| Compound | Symmetry | Case | Method | Result | measured |
|---|---|---|---|---|---|
| C1 Hg1 N2 | R3̄m | - | HSE | calculated min. direct gap 2.198 eV | - |
| Ta2O5 | C2/m | -2.25% biaxial strain in the (010) plane | GGA-PBEsol | calculated min. direct gap 3.263 eV | unstrained Ta2O5 (Amm2): band gap 4.0 eV (powder, diffuse reflectance) |
| As1 Ba1 F1 Mg1 O4 | C2/c | - | HSE | calculated min. direct gap 6.026 eV | - |
| Cl3 F3 Ge1 Si1 | C2/m | at 1 GPa | HSE06+D3 | calculated min. direct gap 6.367 eV; directional harmonic mean hole mass ⟨1/mh*⟩⁻¹ 1.835 m_e | - |
| La1 P1 S1 Zn1 | R3̄m | - | BEEF-vdW | calculated min. direct gap 0.270 eV | - |
| 1T-PtS₂ | - | shear strain of +2.25% between the [11̄00] and [0001] directions | rVV10 | calculated min. direct gap 0.621 eV | - |
| Cl | Cmce | at 3 GPa | GW (G0W0 from HSE06) | calculated min. direct gap 6.135 eV | - |
| CrF6 | R-3 | -0.75% biaxial strain in the (11-20) plane | HSE | calculated min. direct gap 3.450 eV | - |
| LiS | P63/mmc | - | HSE | calculated min. direct gap 2.237 eV | - |
| BaPbAl4O8 | Pm | - | HSE | calculated min. direct gap 5.832 eV | - |
| wurtz-kesterite Ag₂ZnSiS₄ | - | - | r2SCANh | calculated min. direct gap 3.014 eV | band gap 3.28 eV (monoclinic, direct) |
| As4 Ca1 Mg5 | P3̄m1 | - | HSE12 | calculated min. direct gap 2.246 eV | - |
| S3 Y2 | Fddd | +2% biaxial (001) strain at constant perpendicular cell length | HSE | calculated min. direct gap 2.906 eV | unstrained S3 Y2 (monoclinic, P21/m): band gap 2.58 eV |
| Cu2 Lu2 Pb1 S6 Sr1 | Amm2 | +1.5% uniaxial deformation along [100], cell otherwise fixed | HISS | calculated min. direct gap 3.118 eV; directional harmonic mean hole mass ⟨1/mh*⟩⁻¹ 1.421 m_e | - |
| Ga1 Pd2 Sb1 Ti2 | Ama2 | at 2.5 GPa | r²SCAN | calculated min. direct gap 0.678 eV | - |
| Cd1 Mg1 Te4 Zn2 | P3m1 | - | DFT-LDA | calculated min. direct gap 0.862 eV | - |
| S6 Se2 Sn3 Ti1 | C2 | +1.6% (100) biaxial strain | HSE03 | calculated min. direct gap 0.842 eV | - |
| AlGa4NP4 | R3m | - | r²SCAN | calculated min. direct gap 0.602 eV | - |
| B1 BaO | - | shear strain of +4.5% between the [001] and [110] directions | WC | calculated min. direct gap 1.919 eV | unstrained BaO (NaCl type, Fm-3m): smallest direct gap 3.98 eV (single crystal, 2 K, direct gap at X point) |
| P2 Pb3 Se6 | P3̄ | - | SCAN0 | calculated min. direct gap 2.679 eV | - |
| ordered Mg₀.₆Hg₀.₄Se | I4̄m2 | -0.75% (001) biaxial strain | GGA-PBEsol | calculated min. direct gap 0.548 eV | - |
| CdHgZn2Te4 | Cm | +1% biaxial strain in the (001) plane | optB86b-vdW | calculated min. direct gap 0.193 eV | - |
| Ca2BiI | P3m1 | - | PBE0 | calculated min. direct gap 2.717 eV | - |
| Mo1 S1 Se3 W1 | C2/m | - | HSE06+D3(BJ) | calculated min. direct gap 1.803 eV | - |
| SnGeS2Se2 | Cm | +2% biaxial strain in the (100) plane, other dimensions held | HSE06+D3 | calculated min. direct gap 1.409 eV; strain energy per atom 9.119 meV/atom; mean in-plane stress σ∥ (positive = tensile) 3.034 GPa | - |
| O3 Pb1 Sr1 | I4/mcm | cell parameters taken from SrRuO₃ | HSE | calculated min. direct gap 2.018 eV | unstrained O3 Pb1 Sr1 (Pnma): band gap 1.76 eV (optical) |
| S6 Se1 Sn4 Te1 | R3m | shear strain of +5.4% between the [112̄0] and [0001] directions | HSE | calculated min. direct gap 0.883 eV; strain energy per atom 5.972 meV/atom; stress in shear 1.375 GPa | - |
| Cd2 K2 S1 Se1 Te1 | Cm | - | PBEsol0 | calculated min. direct gap 2.809 eV | - |
| ordered GaSe₀.₅S₀.₅ | P2/m | under uniaxial strain of -0.5% in the [010] direction | HSE | calculated min. direct gap 2.597 eV | - |
| K3AuSn4 | Pmmn | at 3 GPa | HSE | calculated min. direct gap 0.719 eV | - |
| Ruddlesden-Popper Sr₂SnO₄ | I4/mmm | at 1.5 GPa | HSE | calculated min. direct gap 5.027 eV; directional harmonic mean hole mass ⟨1/mh*⟩⁻¹ 1.329 m_e | Sr2SnO4 (Cmce) at ambient pressure: optical gap 4.6 eV (roughly, at an unstated temperature, by optical absorption) |
| CO₂-III | - | at 6 GPa | RS-DDH | calculated min. direct gap 11.93 eV | - |